DFT results

## I2Mg9Se8 (P-3m1)
r2SCAN meta-GGA results
high-frequency dielectric constant ε_∞ (r2SCAN): 5.43

## CsCuNa2O2 (Pnnm)
r2SCAN meta-GGA results
enthalpy of formation: -1.2 eV/atom

## YbMgBi2 (P4/nmm)
r2SCAN meta-GGA results
remark: the magnetic order is undecided
net magnetic moment μ: 0.0 μB per atom

## BaN2Sn (R-3m)
r2SCAN meta-GGA results
mass per unit volume: 7.41 g/cm^3
E_hull (compound itself excluded from the hull): 319 meV atom⁻¹
cohesive energy per atom: 3.92 eV/atom

## demicheleite-(Cl) (BiClS) (Pnma)
optB88-vdW results
enthalpy of formation: -0.8 eV/atom
measured: formation enthalpy -208 kJ/mol (give or take 0.023, at 298 K, from decomposition pressures)

## GaHY (Cmcm)
r2SCAN meta-GGA results
atomic volume: 16 Å³/atom

## TiMoB4 (Immm), compare: mixture
BEEF-vdW results
E_f (BEEF-vdW): -0.721 eV/atom
BEEF-vdW ensemble spread in E_form: 0.106 eV/atom
spread in the energy relative to the mixture of competing phases: 19 meV atom⁻¹
ensemble probability of stability against decomposition into its competing phases: 6 %

## AgI3O8 (I-4)
HSE06 hybrid DFT results
calculated E_g^dir: 3.69 eV

## Rb2SeTe2Zr (Cmc2_1)
r2SCAN meta-GGA results
stabilisation energy of the polar phase relative to the non-polar reference: 9.1 meV atom⁻¹
ferroelectric switching barrier: 9.1 meV atom⁻¹

## Ga2TiF6 (R3m)
DFT (PBEsol) results
net magnetic moment μ: 0.0 μB per atom

## BNaO2 (R-3c)
HSE06 hybrid DFT results
calculated bandgap energy: 4.9 eV

## As2MgMn2 (P-3m1)
r2SCAN meta-GGA results
electron density-of-states effective mass: 3.13 mₑ
electron effective mass in the lightest direction: 1.18 mₑ
electron effective mass in the heaviest direction: 1.23 mₑ
energy separation to the next conduction band at the CBM: 0.66 eV
valence-band DOS effective mass: 1.41 mₑ
hole effective mass in the lightest direction: 0.31 mₑ

## LuN6NaRe2 (Pc)
a learned potential, on a structure that the potential relaxed and DFT didn't results
volume of the MLFF-optimized structure without DFT optimization: 11.42 Å³/atom
MLIP formation energy (MLIP-relaxed structure, no DFT relaxation): -0.224 eV/atom
ΔE_MLIP vs. competing phases (MLIP-relaxed, not DFT-relaxed): 316 meV atom⁻¹

## Be2Cl6Mg (C2), gap: HSE06, wavelength: 589, thickness: 500
r²SCAN+rVV10 with independent particles and HSE06's gap, at 589 nm results
refractive index n at 589 nm (below the direct band gap): 1.70
birefringence Δn at 589 nm for a photon energy below the direct gap: 0.008

## B2CaO6Zr (C2/m)
HSE06 hybrid DFT results
calculated bandgap energy: 5.7 eV

## F6GeLi2 (P-31m)
r2SCAN meta-GGA results
shear modulus of elasticity: 46.4 GPa
elastic modulus: 114 GPa

## Ru2ZnZr (Fm-3m)
r²SCAN+rVV10, for the best-conducting or the mean polarisation results
lowest plasmon resonance energy (max-conductivity or avg. polarization): 14.78 eV

## Na2Nb2O12Si3 (P2_13)
r2SCAN meta-GGA results
mass per unit volume: 3.24 g/cm^3
cohesive energy per atom: 6.15 eV/atom

## K2PtTe (Cmcm)
r²SCAN+rVV10 results
mass per unit volume: 5.61 g/cm^3
cohesive energy per atom: 3.35 eV/atom

## C2N3Ti4Zr (R-3m)
DFT (PBEsol) results
net magnetic moment μ: 0.0 μB per atom

## Ca6N2SeSi (R32)
HSE06 hybrid DFT results
calculated bandgap energy: 1.1 eV

## AsNb (P-6m2)
r2SCAN meta-GGA results
mass per unit volume: 7.93 g/cm^3
E_hull (compound itself excluded from the hull): 6 meV atom⁻¹
electronic density of states at the Fermi level N(E_F): 0.18 per eV per atom
measured: AsNb (tetragonal, I41md): density 7.93 g/cm³

## Nb2O5 (C2)
r2SCAN meta-GGA results
remark: without LO-TO splitting
maximum zone-center phonon frequency (no LO-TO splitting): 1024 cm⁻¹
measured: Nb2O5 (H, P2/m): highest zone-centre phonon 995 cm⁻¹ (298 K)

## Ba2Na2O (Ibam)
r2SCAN meta-GGA results
mass per unit volume: 2.52 g/cm^3
E_hull (compound itself excluded from the hull): 3 meV atom⁻¹
cohesive energy per atom: 2.95 eV/atom
electronic density of states at the Fermi level N(E_F): 0.59 per eV per atom